Calculated properties

FeCo2Pt6 (space group Fmmm) by r2SCAN -> incompressibility 235 GPa
Cl11Nb3RbV (space group #62) by r2SCAN+U -> net spin moment 0.0 μ_B/atom
Na2U3Se8 (space group C2/m) by r2SCAN+rVV10 -> average Bader volume of Na 10.7 Å^3, average Bader volume of U 20.2 Å^3, average Bader volume of Se 39.2 Å^3
SrPtZn (space group P-6m2) by r2SCAN -> volume 24 Å³/atom
CoMgO7P2 (space group #2) by r2SCAN+U shifted to the HSE06 gap -> absorption threshold for vertical transitions at α = 1 μm⁻¹ 4.98 eV, calculated excess of the optical onset over the energy gap 0.03 eV, absorption threshold for vertical transitions at α = 10 μm⁻¹ 7.20 eV, direct optical absorption coefficient α at λ = 589 nm 0.00 per μm, theoretical maximum power conversion efficiency of a 0.5 μm thick solar cell from direct absorption 0.0 %
Sr2UF8 (space group C2/m) by r2SCAN+U -> U-site μ_spin magnitude (incl. SOC) 1.59 μ_B
CrCuHfS4 (space group #74) by r2SCAN shifted to the HSE06 gap -> na(589 nm) 3.92, refractive index at 589 nm for light polarized along b 3.46, c-axis refractive index at 589 nm 3.53
ordered Na0.5Li1.5Si3 (space group #62) by r2SCAN -> Si 3p orbital occupancy per atom 3.1, DOS-weighted average of E − E_VBM over occupied Si 3p states -3.67 eV
CaAg2 (space group Imma) by r2SCAN -> volume 23 Å³/atom [experimental value: volume 23.05 Å³/atom (diffraction)]
Ba4HfP4 (space group #218) by r2SCAN+rVV10 -> pressure derivative of the band gap -33.2 meV/GPa, calculated band-gap deformation potential dE_g/d ln V 1.49 eV, calculated dE_g^dir/d ln V 1.49 eV, bulk modulus of elasticity 44.8 GPa
Ba2Cu3O6Sm (space group #123) by r2SCAN+U -> enthalpy of formation -2.2 eV atom⁻¹
CaEuP2Rb2 (space group #115) by r2SCAN+rVV10 -> in-plane electron effective mass m*ab 0.40 m_0, electron effective mass along c 0.64 m_0
As2O6PaRb (space group #148) by r2SCAN+SOC -> hole-band spin splitting 0.00 meV, valence-band spin-splitting coefficient α 0.00 eV Å, CB spin splitting 0.00 meV, conduction band spin splitting parameter αc 0.00 eV Å
AgCu3Sb4Sr2 (space group #115) by r2SCAN -> real dielectric function ε1(633 nm) 11, ε2 at 633 nm 6.0
Sr2CuAgP2 (space group P-6m2) by r2SCAN -> volume 22 Å³/atom
Cl4FeRb2 (space group #139) by r2SCAN+U+rVV10 -> average Bader volume of Rb 27.8 Å^3, average Bader volume of Fe 10.8 Å^3, average Bader volume of Cl 31.4 Å^3